Computed values

We ran DFT-HSE06 on rhombohedral TaTlF₆ in R3̄m and found that its cell volume per atom is 18.6 Å3/atom. We ran DFT-PBEsol on tetragonal ZnLiFrPo₂ in I4̄m2 and found that its cell volume per atom is 33.0 Å3/atom. When Na2CdSnTe4 in I-4 is calculated with DFT-HSE06, the cell volume per atom is 38.6 Å3/atom. When tetragonal AgCu₃Cs₄Po₄ in I4̄2m is calculated with r2SCAN+D3(BJ)-ATM, the cell volume per atom is 34.8 Å3/atom. When Ir5Pt in Cmmm (+1% biaxial strain in the (001) plane) is calculated with DFT-r2SCAN, the cell volume per atom is 14.5 Å3/atom. We ran DFT-PBEsol on W3C2 in R-3c and found that its cell volume per atom is 11.6 Å3/atom. When tetragonal Ga₂RuV₅ in P4̄m2 is calculated with optB86b-vdW, the cell volume per atom is 13.3 Å3/atom. When Ca2NBr in R3m is calculated with DFT-PBEsol, the cell volume per atom is 20.0 Å3/atom. We ran DFT-PBEsol on monoclinic Al₅NAs₂PSb in Cm and found that its cell volume per atom is 20.2 Å3/atom. When trigonal ZnAu₂LaSi₂ in P3̄m1 is calculated with DFT-r2SCAN, the cell volume per atom is 19.2 Å3/atom. When trigonal HgCd₃Mg₂Se₆ in P3m1 is calculated with AM05, the cell volume per atom is 28.0 Å3/atom. We ran PET-MAD-S 1.6 (machine-learned potential) on TaNb2Au6 in R-3m (at 2 GPa) and found that its cell volume per atom is 17.0 Å3/atom. When tetragonal ordered Mg₀.₂Hg₀.₈O in I4/m is calculated with DFT-PBEsol, the cell volume per atom is 13.5 Å3/atom. We ran r2SCAN+D3(BJ) on HfBr4 in P2/c and found that its cell volume per atom is 32.3 Å3/atom. When monoclinic Pb₂Rb₂S₃ in C2/m is calculated with BEEF-vdW, the cell volume per atom is 35.8 Å3/atom. We ran DFT-r2SCAN on rhombohedral Ge₂Si₂C in R3m and found that its cell volume per atom is 16.9 Å3/atom. We ran BEEF-vdW on Hf3TaPd2Si4 in Cm and found that its cell volume per atom is 16.3 Å3/atom. When monoclinic AuAg₂Pd₆Mg₃ in C2/m (+0.8% (001) biaxial strain) is calculated with DFT-PBEsol, the cell volume per atom is 15.6 Å3/atom. We ran Stillinger-Weber (force field) on Cd3Hg3Se2TeS3 in Cm and found that its cell volume per atom is 27.2 Å3/atom. When rhombohedral Ge₃Sn₆C in R3m (under 3 GPa pressure) is calculated with DFT-HSE06, the cell volume per atom is 26.1 Å3/atom. When orthorhombic ZnSc₂Sb in Amm2 is calculated with DFT-PBEsol, the cell volume per atom is 20.9 Å3/atom. We ran mBEEF on orthorhombic ordered Sc₀.₂₅Ga₀.₂₅Al₀.₅N in Pmm2 (+2% (001) biaxial strain) and found that its cell volume per atom is 11.8 Å3/atom. When monoclinic WNbTa₄ in C2/m (+0.8% (010) biaxial strain) is calculated with DFT-r2SCAN, the cell volume per atom is 17.8 Å3/atom. We ran r2SCAN-L on cubic SnPd₂Cu in Fm3̄m and found that its cell volume per atom is 15.7 Å3/atom. We ran rev-vdW-DF2 on rhombohedral InS in R3̄m and found that its cell volume per atom is 26.8 Å3/atom. As measured, InS (Pnnm) has a volume of 23.29 Å³/atom (diffraction). When orthorhombic Ir₂CuCr₃Zr₆ in Cmmm is calculated with r2SCAN+rVV10, the cell volume per atom is 17.4 Å3/atom. When monoclinic ZnCuAg₂ in C2/m is calculated with DFT-HSE06, the cell volume per atom is 15.6 Å3/atom. When hexagonal MoN₂ in P6̄m2 is calculated with MS1, the cell volume per atom is 9.5 Å3/atom. When cubic ZnIrBa₂O₆ in Fm3̄m (under 6 GPa pressure) is calculated with MACE-MPA-0 (machine-learned potential) (remark: not the ground state), the cell volume per atom is 13.3 Å3/atom. When HfPt in P4/nmm is calculated with WC, the cell volume per atom is 18.4 Å3/atom. In the lab, HfPt (Pm-3m) shows a volume of 16.85 Å³/atom (diffraction). We ran DFT-r2SCAN on rhombohedral NiCu₂O₂ in R3̄m (remark: doubtful) and found that its cell volume per atom is 9.7 Å3/atom. We ran mBEEF on tetragonal ZrRb₂ClBr₅ in I4mm and found that its cell volume per atom is 35.2 Å3/atom.